Simulation summary

HISS predicts that Cr3V5 (R32) (remark: doubtful: it relaxed to a cell whose proportions differ from the given one's by over 8%) has a volume per atom of 12.4 Å3/atom.
In the lab, unstrained TaS2 (Fmm2) shows a volume of 35.06 Å³/atom (diffraction). optB88-vdW gives 3R-TaS2 (-2% [0001] uniaxial strain) a volume per atom of 19.2 Å3/atom.